Calculated properties

According to DFT (PBE), Hf4Co7Ge6 [#229] (-1.5% biaxial strain in the (110) plane) has a volume per atom of 13.9 A^3/atom.
According to rev-vdW-DF2, W3VS5Se3 [#156] (+3% biaxial strain in the (0001) plane) has a volume per atom of 19.6 A^3/atom.
According to DFT (PBE), zinc-blende InSb [F-43m] (at 2 GPa) has a volume per atom of 34.9 A^3/atom. As measured, InSb (F-43m) at ambient pressure has a volume of 33.85 Å³/atom (diffraction).
According to PW91, W2CoAl5 [#123] (+0.5% uniaxial strain along [100]) has a volume per atom of 14.8 A^3/atom.
According to GFN1-xTB (tight binding), Ga4PN3 [#215] (+2% biaxial strain in the (111) plane) has a volume per atom of 15.7 A^3/atom.
At the DFT (PBE) level, Nb2NiSn2 [Cmce] shows a volume per atom of 19.6 A^3/atom.
At the SevenNet-0 (machine-learned potential) level, Cs3TaNb2O9 [#65] shows a volume per atom of 14.4 A^3/atom.
According to DFT (PBE), V6AlSb [#200] (+1.5% biaxial strain in the (111) plane) has a volume per atom of 14.6 A^3/atom.
At the MACE-MPA-0 (machine-learned potential) level, chalcopyrite MgSiAs2 [I-42d] shows a volume per atom of 24.0 A^3/atom.
At the SevenNet-0 (machine-learned potential) level, Ti5NbN6 [P-3m1] (+1.5% uniaxial strain along [1-100]) shows a volume per atom of 9.9 A^3/atom.
At the DFT (PBEsol) level, BaCaSb4O12 [#162] (+1.6% biaxial strain in the (0001) plane) shows a volume per atom of 14.9 A^3/atom.
According to DFT (PBE), LaNiHgSi [#65] (+1% biaxial strain in the (001) plane) has a volume per atom of 21.1 A^3/atom.
At the DFT (r2SCAN) level, Cr2In [#139] shows a volume per atom of 14.3 A^3/atom.
According to DFT (PBE), ordered CoGe0.25Si0.75 [#146] (at 2.5 GPa) has a volume per atom of 11.1 A^3/atom.
At the DFT (PBE) level, HfVO4 [#115] (at 20 GPa) shows a volume per atom of 9.5 A^3/atom.
According to DFT (r2SCAN), Zr3VO8 [#221] (at 2 GPa) has a volume per atom of 10.4 A^3/atom.